[DD-r2SCANH] LiZrRuBi (F-43m), on the lattice of LiZrRuSb: calculated E_g = 1.43 eV
[DFT (LDA)] Ga1 S3 Sb3 Se3 (R3): calculated E_g = 0.63 eV
[AM05] ordered Mo₀.₅W₁.₅Ta (P2/m): cell volume per atom = 16.1 A^3/atom
[DFT-HSE06] L10 TiGa: DOS near E_F (about ±0.2 eV) = 0.463 states/eV per atom, mean carrier speed at the Fermi energy = 6.096 10⁵ m/s
[Stillinger-Weber (force field)] Hg2Zn2Se3Te (R3m): cell volume per atom = 26.8 A^3/atom
[DFT-r2SCAN] InAl2P3 (Cc): static dielectric constant = 10.5
[BEEF-vdW] 1T-NbSe2 (P-3m1) (remark: without LO-TO splitting): highest optical phonon frequency at Γ = 297 1/cm
[PET-OMAD-S (machine-learned potential)] rock-salt RbCl (Fm-3m): formation energy = -1.98 eV atom⁻¹; vs experimental value: formation enthalpy -433 kJ/mol (298 K)
[AM05] Al2 Be1 N4 Si1 (I-42m) (remark: doubtful): hole eff. mass (directional harmonic avg.) = 0.722 m_e
[DFT-r2SCAN] Cs2Al2SeS3 (Pm): one-third of the trace of the high-frequency dielectric tensor = 3.092, long-wavelength index of refraction (isotropic average) = 1.758
[DFT-r2SCAN] Al2 Si1 Ti1 (I4/mmm): cell volume per atom = 14.8 A^3/atom
[MACE-MPA-0 (machine-learned potential)] Ni7Hg (Fm-3m) (remark: without LO-TO splitting): highest optical phonon frequency at Γ = 277 1/cm
[r2SCAN+D3(BJ)] rock-salt CaO (Fm-3m): cell volume per atom = 13.6 A^3/atom; vs experimental value: volume 13.94 Å³/atom (298 K, diffraction)
[r2SCAN+rVV10] N1 Ti4 (Cmmm): cell volume per atom = 14.5 A^3/atom
[DFT (LDA)] ordered Ta₀.₅Nb₀.₅PtPd₄ (C2/m): calculated E_g = 0.00 eV
[DFT-HSE06] ordered CaHf₀.₅Zr₀.₅P₂ (P2/m): formation energy = -1.41 eV atom⁻¹
[SevenNet-l3i5 (machine-learned potential)] tetragonal Heusler FeRh₂Sb: formation energy = -0.26 eV atom⁻¹
[DFT (LDA)] ordered GaTe₀.₇₅Se₀.₂₅ (P3m1) (remark: without LO-TO splitting): highest optical phonon frequency at Γ = 297 1/cm
[PET-OMat-S (machine-learned potential)] B1 Co2 Ni1 Y1 (P4/mmm): formation energy = -0.35 eV atom⁻¹
[evGW@r2SCAN] Al1 B1 N2 (Pc), +1% [001] uniaxial strain: calculated E_g = 4.56 eV
[rSCAN] Rb2PdH6 (Fm-3m), -0.8% uniaxial strain along [110]: calculated E_g = 3.77 eV
[DFT-PBEsol] Al3 As1 In3 P5 (P3m1): hole eff. mass (directional harmonic avg.) = 0.257 m_e, polycrystalline shear modulus in the Voigt-Reuss-Hill approximation = 35.83 GPa, Young's modulus (Voigt–Reuss–Hill average) = 92.43 GPa, elastic stiffness constant C11 = 124.3 GPa, elastic stiffness constant C12 = 52.07 GPa
[DFT-PBEsol] N5 Nb2 Ta1 Ti2 (P3m1): intrinsic resistivity at 300 K = 34.9 uOhm cm
[HLE16] K2TiH6 (P-62m): calculated E_g = 3.04 eV